HSE06 gives PbHfO3 in R3c, No. 161 a computed smallest valence-to-conduction band separation at the same k-point of 4.08 eV and a computed Eg (with SOC) of 3.78 eV. Experiment gives PbHfO3 (perovskite, Pbam) a band gap of 3.4 eV (optical measurement).
r2SCAN predicts that AlTa3N6 in Ia-3, No. 206 has a computed smallest valence-to-conduction band separation at the same k-point of 0.57 eV.
HSE06 predicts that BeSiO3 in Aem2, No. 39 has a computed smallest valence-to-conduction band separation at the same k-point of 7.77 eV.
HSE06 predicts that BaSrBiAlO6 in F-43m has a computed smallest valence-to-conduction band separation at the same k-point of 1.51 eV.
r2SCAN+U predicts that Li6Mg7Ni12Ta2O27 in P-3m1 has a computed smallest valence-to-conduction band separation at the same k-point of 3.49 eV.
HSE06 gives MnTaO4 in Cmmm, No. 65 a computed smallest valence-to-conduction band separation at the same k-point of 3.12 eV.
HSE06 gives Te2O5 in Pna21 a computed smallest valence-to-conduction band separation at the same k-point of 3.26 eV, a calculated density of 5.50 g/cm^3 and an energy relative to competing phases of -10 meV atom⁻¹. Measurements on Te2O5 (P21) find a density of 5.69 g/cm³.
HSE06 predicts that ordered Ba0.25Sr0.75O in R-3, No. 148 has a computed smallest valence-to-conduction band separation at the same k-point of 4.32 eV.
r2SCAN0 predicts that Rb3Ba2W2O8(AsO4) in P-1, No. 2 has a computed smallest valence-to-conduction band separation at the same k-point of 6.50 eV and a calculated density of 4.64 g/cm^3.
r2SCAN+rVV10 predicts that chalcopyrite CuBSe2 has a computed smallest valence-to-conduction band separation at the same k-point of 1.65 eV.
HSE06 predicts that Na2MgSn in P6_3/mmc, No. 194 has a computed smallest valence-to-conduction band separation at the same k-point of 0.50 eV.
HSE06 gives GeOs2SiS4 in P1 a computed smallest valence-to-conduction band separation at the same k-point of 0.30 eV.
HSE06 gives ordered Ba3V2Se0.5S7.5 in R3c, No. 161 a computed smallest valence-to-conduction band separation at the same k-point of 2.45 eV.
r2SCAN+U gives Cu2BeO2 in I4/mmm, No. 139 a computed smallest valence-to-conduction band separation at the same k-point of 2.11 eV.
HSE06 predicts that CaScGaO4 in Pnma, No. 62 has a computed smallest valence-to-conduction band separation at the same k-point of 5.45 eV, a calculated density of 4.73 g/cm^3 and an energy relative to competing phases of 40 meV atom⁻¹.
HSE06+D3 predicts that K5TeSe2 in I4/m, No. 87 has a computed smallest valence-to-conduction band separation at the same k-point of 1.07 eV, a computed Eg (with SOC) of 0.84 eV, a calculated density of 3.26 g/cm^3 and an energy relative to competing phases of 10 meV atom⁻¹.
r2SCANh gives GaSiAs in P2_12_12_1, No. 19 a computed smallest valence-to-conduction band separation at the same k-point of 1.25 eV and a calculated density of 4.82 g/cm^3.
r2SCANh predicts that ordered K0.5Na0.5NbO2F2 in Pnma, No. 62 has a computed smallest valence-to-conduction band separation at the same k-point of 3.97 eV and a calculated density of 3.77 g/cm^3.
r2SCAN gives Cu2AgSi3P3S3 in P31m, No. 157 a computed smallest valence-to-conduction band separation at the same k-point of 0.98 eV.
HSE06 gives CoAsS in Pmn2_1, No. 31 a computed smallest valence-to-conduction band separation at the same k-point of 1.77 eV and a computed Eg (with SOC) of 0.77 eV. In experiments on CoAsS (cobaltite, Pca21), the band gap is 0.6 eV (298 K).
HSE06 gives Cs4CdIn2Si20 in P42/mmc a computed smallest valence-to-conduction band separation at the same k-point of 1.15 eV, a computed Eg (with SOC) of 0.99 eV, a calculated density of 3.88 g/cm^3 and an energy relative to competing phases of 11 meV atom⁻¹.
HSE06 predicts that Ge3SiO8 in P32 has a computed smallest valence-to-conduction band separation at the same k-point of 5.77 eV and a computed Eg (with SOC) of 5.74 eV.
HSE06 gives SrAl2Te4 in I422, No. 97 a computed smallest valence-to-conduction band separation at the same k-point of 2.32 eV.
HSE06 gives Nb3O7F in Cm, No. 8 a computed smallest valence-to-conduction band separation at the same k-point of 3.53 eV, a calculated density of 4.28 g/cm^3 and an energy relative to competing phases of 59 meV atom⁻¹. Experimentally, Nb3O7F (orthorhombic, Cmmm) has a density of 4.37 g/cm³ (calculated from X-ray cell).